First-principles data

- monoclinic H3O4P (space group No. 14): revPBE (remark: it relaxed far from the starting structure) theoretical VBM–CBM gap 5.97 eV
- triclinic Cl5Hg7InS6 (space group No. 2): HSEsol theoretical VBM–CBM gap 2.56 eV; vs observed: Cl5Hg7InS6 (triclinic): band gap = 2.54 eV
- orthorhombic GeS: r2SCAN formation energy per atom -0.26 eV/atom; vs observed: formation enthalpy = -69 kJ/mol (298 K)
- MgTe2O5 (space group Pbcn): PBE+D3 atomic volume 14.6 Å³ per atom; vs observed: volume = 14.44 Å³/atom (295 K, diffraction)
- ZrTe3O8 (space group Ia-3): revPBE+D3 (remark: of the electrons alone, at long wavelengths) index of refraction (n) 2.25, optical anisotropy Δn 0.000
- hexagonal Ge3La5 (space group No. 193): SCAN formation energy per atom -0.79 eV/atom
- Ti2AlC MAX phase (space group P63/mmc): PBE+D3 stiffness matrix element C33 295 GPa, stiffness matrix element C44 122 GPa, stiffness matrix element C66 128 GPa
- CHf2Sn MAX phase (space group No. 194): HSE06+D3 rigidity modulus μ of the isotropic aggregate 108 GPa, isotropic Young's modulus 266 GPa, isotropic Poisson's ratio 0.229, stiffness matrix element C11 295 GPa, stiffness matrix element C12 72.9 GPa, stiffness matrix element C13 113 GPa; vs observed: Young's modulus = 237 GPa (211 MAX phase)
- Al2O4Zn spinel (space group No. 227): LDA maximum phonon frequency at Γ with the non-analytical term correction 825 1/cm
- cubic S4Tl3V (space group No. 217), on the r2SCAN+rVV10 structure: LC-ωPBE theoretical direct gap Eg^dir 7.31 eV; vs observed: band gap = 1.76 eV (cubic, photoconductivity)
- C15 LaPt2 (space group Fd-3m): vdW-DF2 formation energy per atom -1.13 eV/atom
- cubic CoFe2Ga (space group No. 216): HSEsol a 5.746 Å
- orthorhombic N5Ta3 (space group No. 63): PBE0 (remark: without LO-TO splitting) highest-frequency Γ mode without LO–TO splitting 913 1/cm; vs observed: N5Ta3 (orthorhombic N5Ta3, Cmcm): highest zone-centre phonon = 910 cm⁻¹ (film, 300 K, Raman spectroscopy)
- CsCl-type CsBr (space group Pm-3m): BLYP a 4.518 Å; vs observed: a = 4.286 Å (CsCl type, 298 K)
- B2 GdRh: r2SCAN+rVV10 magnetic moment 3.48 μ_B/atom; vs observed: GdRh (phase not stated): saturation moment per atom = 3.3 μB (4.2 K)
- matlockite-type BrFPb: revTPSS bulk modulus B 43 GPa
- orthorhombic H4Mg10O18Si3 (space group No. 34): rVV10 atomic volume 9.2 Å³ per atom; vs observed: volume = 8.94 Å³/atom (diffraction)
- rhombohedral BiTe2Tl (space group No. 166): AM05 a 4.517 Å, c-axis lattice parameter 23.363 Å; vs observed: a = 4.527 Å (X-ray diffraction)
- double perovskite AgBr6Cs2Tl: r2SCANh theoretical VBM–CBM gap 0.00 eV; vs observed: band gap = 0.95 eV
- defect chalcopyrite CdGa2S4 (space group No. 82): RPBE formation energy per atom -0.67 eV/atom
- tetragonal Hf3Si2 (space group No. 127), on the r2SCAN structure: RPA formation energy per atom -0.73 eV/atom
- orthorhombic NiO4S (space group No. 63): PBE0 formation energy per atom -1.51 eV/atom; vs observed: formation enthalpy = -213 kcal/mol (298 K, dissociation pressure)
- wolframite-type MnMoO4: B3LYP static k value 18.0; vs observed: MnMoO4 (C2/m): static permittivity = 9.32 (polycrystal, 97% dense, microwave dielectric measurement)
- CeIn3 (space group Pm-3m): r2SCAN+rVV10 spin magnetic moment of Ce 0.93 μ_B; vs observed: ordered moment = 0.5 μB (cubic AuCu3 type, for Ce, neutron diffraction)